{"formula": "Mg4AsSe2Cl", "sg": "I4/mmm", "xc": "PBEsol", "elastic tensor component C33 [GPa]": 66.49, "elastic tensor component C44 [GPa]": 34.74, "maximum phonon frequency at Γ (simulation cell) [cm-1]": 270.8, "Poisson's ratio (Voigt–Reuss–Hill average)": 0.238, "longitudinal acoustic velocity (polycrystalline average) [km s⁻¹]": 5.204, "polycrystalline shear wave velocity [km s⁻¹]": 3.049}
{"formula": "B8 magnesium oxide", "lab value": "MgO (Fm-3m): density = 3.5 g/cm³ (pore-free)", "xc": "r2SCAN", "volumetric mass density [g cm⁻³]": 3.552, "average nearest-neighbour interatomic distance [Å]": 2.114, "unit-cell parameter a [Å]": 2.923, "unit cell dimension c [Å]": 5.092, "avg. NN distance at the O site (6 neighbors) [Å]": 2.114}
{"formula": "ZnCdMgSe3", "sg": "Cm", "xc": "PBEsol", "volume per atom [Å³/atom]": 25.4}
{"formula": "open-framework Si (Si24)", "sg": "Cmcm", "lab value": "a = 3.818, b = 10.692, c = 12.637 Å (powder X-ray diffraction, on the paper's own axes), density = 2.163 g/cm³ (Si24)", "xc": "r2SCAN", "unit-cell parameter a [Å]": 3.829, "cell length b [Å]": 10.71, "unit cell dimension c [Å]": 12.68, "volumetric mass density [g cm⁻³]": 2.154, "average nearest-neighbour interatomic distance [Å]": 2.341}